Simulation summary

r²SCAN+rVV10 run on BaSrTi2O6 [Pmm2, orthorhombic] finished: cell volume per atom = 12.3 Å³/atom
r2SCAN run on Nb2Pt3Sn3 [Imm2, orthorhombic] finished: cell volume per atom = 22.6 Å³/atom
r2SCAN run on Li3IrPd [R-3m] finished: cell volume per atom = 13.6 Å³/atom
r²SCAN+rVV10 run on Y2Tl3O2 [P4/nmm, tetragonal] finished: cell volume per atom = 21.2 Å³/atom
r2SCAN run on KPdSn [P2_1/m, monoclinic] finished: cell volume per atom = 29.6 Å³/atom
r2SCAN run on Cs2PtP2 [Pmma, orthorhombic] finished: cell volume per atom = 35.7 Å³/atom
r2SCAN run on Zr3As [Pnma, orthorhombic] finished: cell volume per atom = 20.9 Å³/atom
r2SCAN run on ThReBN [P4/nmm, tetragonal] finished: cell volume per atom = 14.0 Å³/atom
r2SCAN run on SrCuSb [P-6m2, hexagonal] finished: cell volume per atom = 26.4 Å³/atom
rev-vdW-DF2 run on TlSnF3 [R3c, rhombohedral] finished: cell volume per atom = 20.2 Å³/atom
r²SCAN+D4 run on ZnCN2 [I-42d, tetragonal] finished: cell volume per atom = 12.9 Å³/atom; vs observed: volume = 13.16 Å³/atom (293 K, diffraction)
PBE run on NbH [Fm-3m, cubic] finished: cell volume per atom = 10.1 Å³/atom
r2SCAN run on Nb4Re3Sn [Im-3m, cubic] finished: cell volume per atom = 16.9 Å³/atom
r2SCAN run on SrTi2N3 [Immm] finished: cell volume per atom = 12.6 Å³/atom
rev-vdW-DF2 run on monoclinic LaBiOS2 finished: cell volume per atom = 22.9 Å³/atom
r2SCAN run on ZrGeSb [P4/nmm, tetragonal] finished: cell volume per atom = 21.2 Å³/atom